DFT results

Calculations on tetragonal CGe4Si5 (space group #119) (at 12 GPa) with HSE12s yield a theoretical electronic band gap of 0.00 eV. Calculations on orthorhombic Al3GaN5Y (space group #44) with LDA+SOC yield a theoretical electronic band gap of 2.01 eV. Calculations on rhombohedral Ba2S6SnTi (space group #148) with PBE0 yield a theoretical electronic band gap of 1.67 eV. With DFT (r2SCAN), we obtain for orthorhombic Ca2GaPt2 (space group #71) (on the lattice of Ca2Pt2Sn) a theoretical electronic band gap of 0.00 eV. Calculations on tetragonal Cl8HfTh (space group #119) with PBE0+SOC yield a theoretical electronic band gap of 5.31 eV. With SCAN, we obtain for tetragonal Ge2Ni2PdV (space group #99) a theoretical electronic band gap of 0.00 eV. With optB86b-vdW, we obtain for orthorhombic B2CoMn3 (space group #42) a theoretical electronic band gap of 0.00 eV. Calculations on monoclinic Bi4GaIn5P2 (space group #5) (on the lattice of In5GaAs2Bi4) with DFT-PBEsol yield a theoretical electronic band gap of 0.00 eV. With PBEsol+SOC, we obtain for trigonal AlAs2In5P4 (space group #156) (+2.4% biaxial strain in the (0001) plane, other dimensions held) (remark: doubtful: the gap is so narrow that the bands may be crossed or inverted) a theoretical electronic band gap of 0.13 eV. With GW (G0W0 from PBE), we obtain for trigonal CsHf2N3 (space group #164) a theoretical electronic band gap of 1.81 eV. With WC, we obtain for trigonal Ge2Sn2Sr (space group #164) a theoretical electronic band gap of 0.00 eV. Calculations on Sc3Se2Te2 (space group C2/m) with hybrid DFT (HSE06) yield a theoretical electronic band gap of 0.00 eV. With hybrid DFT (HSE06), we obtain for rhombohedral Br6CaNa2Sn (space group #146) a theoretical electronic band gap of 4.23 eV. Calculations on tetragonal Al2BLaOs2 (space group #123) with vdW-DF yield a theoretical electronic band gap of 0.00 eV. With hybrid DFT (HSE06), we obtain for cubic CaGaSrZn (space group #216) (on the lattice of SrCaMgGa) a theoretical electronic band gap of 0.00 eV. Calculations on tetragonal P4SiTl2Zn (space group #121) with DFT-PBEsol yield a theoretical electronic band gap of 0.48 eV. With sX-LDA, we obtain for tetragonal AgGa2Zr (space group #123) (-1.5% biaxial strain in the (001) plane) a theoretical electronic band gap of 0.00 eV. Calculations on tetragonal AgGaMg2S4 (space group #121) (on the lattice of AgCd2GaS4) with WC yield a theoretical electronic band gap of 1.70 eV. Calculations on CF2Sc2 MXene (on the lattice of In2CF2) with hybrid DFT (HSE06) yield a theoretical electronic band gap of 2.21 eV. Calculations on trigonal AlAs3In5P3 (space group #156) with r2SCAN+rVV10 yield a theoretical electronic band gap of 0.76 eV. With DFT (r2SCAN), we obtain for trigonal CrSe4Te2W2 (space group #156) (remark: not the ground state; doubtful) a theoretical electronic band gap of 0.72 eV. Calculations on tetragonal AlPd2Zn (space group #123) (on the lattice of Pd2AuAl) with hybrid DFT (HSE06) yield a theoretical electronic band gap of 0.00 eV. Calculations on WZ InP (+0.75% uniaxial strain along [1-100]) with hybrid DFT (HSE06) yield a theoretical electronic band gap of 1.44 eV. As measured, InP (P63mc) has a band gap of 1.42 eV (nanostructure, 300 K, photoluminescence). Calculations on monoclinic Al2AsIn2PSb2 (space group #8) (-1.5% uniaxial strain along [100]) with PBEsol+D3(BJ) yield a theoretical electronic band gap of 0.00 eV.